{"compound": "monoclinic TiGeSiO₆", "space_group": "No. 3", "method": "PBE0", "computed band gap Eg [eV]": 6.8}
{"compound": "Ba8Sb4OH2", "space_group": "I4/mmm", "method": "RPBE", "computed band gap Eg [eV]": 0.9}
{"compound": "trigonal Ga₃InSe₃S", "space_group": "No. 156", "system": "+2% biaxial (0001) strain at constant perpendicular cell length", "method": "r2SCAN+rVV10", "computed band gap Eg [eV]": 0.9}
{"compound": "monoclinic HfGeO₄", "space_group": "No. 12", "method": "LDA+U", "computed band gap Eg [eV]": 3.5}
{"compound": "rutile-type WO₂", "system": "under biaxial strain of -1.5% in the (001) plane", "method": "DFT (LDA)", "computed band gap Eg [eV]": 0.0}
{"compound": "KBiHf2O6", "space_group": "Fm-3m", "method": "DFT-PBE", "computed band gap Eg [eV]": 0.9}
{"compound": "rhombohedral GaB₃N₂Sb₂", "space_group": "No. 160", "method": "r2SCAN+rVV10", "computed band gap Eg [eV]": 0.0}
{"compound": "B2 ZnZr", "method": "optB86b-vdW", "computed band gap Eg [eV]": 0.0}
{"compound": "orthorhombic AlGaIn₂N₄", "space_group": "No. 39", "method": "LAK", "computed band gap Eg [eV]": 1.5}
{"compound": "Ba4ZrTiSn2O12", "space_group": "I4/mmm", "system": "+1% biaxial strain in the (100) plane", "method": "r2SCANh", "computed band gap Eg [eV]": 3.5}
{"compound": "tetragonal RbH₈AlN₄", "space_group": "No. 85", "method": "DFT-PBE", "computed band gap Eg [eV]": 3.4}
{"compound": "orthorhombic WZrSi₂", "space_group": "No. 47", "system": "pressure: 6 GPa", "method": "DFT (LDA)", "computed band gap Eg [eV]": 0.0}
{"compound": "trigonal CSi₃", "space_group": "No. 156", "method": "SCAN", "computed band gap Eg [eV]": 0.0}
{"compound": "tetragonal Cu₂CoTi", "space_group": "No. 99", "system": "under biaxial strain of +1.5% in the (001) plane", "method": "DFT (LDA)", "computed band gap Eg [eV]": 0.0}
{"compound": "tetragonal AlScLa₂O₆", "space_group": "No. 87", "system": "pressure: 4 GPa", "method": "DFT-PBEsol", "computed band gap Eg [eV]": 3.4}
{"compound": "orthorhombic CoPtSi₂", "space_group": "No. 26", "system": "[100] axis strained uniaxially by -1.2%", "method": "DFT (LDA)", "computed band gap Eg [eV]": 0.0}
{"compound": "tetragonal ZnCu₂SiSe₄", "space_group": "No. 82", "experiment": "ZnCu2SiSe4 (Pmn21): band gap = 2.35 eV (roughly, a direct gap, at room temperature, by electrolyte electroreflectance, on a single crystal)", "method": "DFT-HSE06", "computed band gap Eg [eV]": 1.9}
{"compound": "monoclinic PtSnS₄", "space_group": "No. 10", "system": "under biaxial strain of -1% in the (100) plane", "method": "PBE0@PBE", "computed band gap Eg [eV]": 2.1}
{"compound": "trigonal Ga₂NP", "space_group": "No. 156", "system": "[0001] axis strained uniaxially by +2.4%", "method": "DFT (LDA)", "computed band gap Eg [eV]": 0.0}
{"compound": "trigonal Ta₅HfN₆", "space_group": "No. 162", "system": "lattice fixed to that of Ta₅MoN₆", "method": "DFT-PBE", "computed band gap Eg [eV]": 0.0}
{"compound": "tetragonal RuTiBa₂O₆", "space_group": "No. 123", "system": "-1.5% biaxial (001) strain at constant perpendicular cell length", "method": "DFT-PBE", "computed band gap Eg [eV]": 0.0}
{"compound": "TlGaS2", "system": "sheet", "method": "DFT (LDA)", "computed band gap Eg [eV]": 1.2}
{"compound": "rhombohedral InScN₂", "space_group": "No. 166", "system": "[0001] axis strained uniaxially by -4.5%", "method": "DFT-PBEsol", "computed band gap Eg [eV]": 1.9}
{"compound": "GeSiO4", "space_group": "F-43m", "method": "HSE06@PBE", "computed band gap Eg [eV]": 6.2}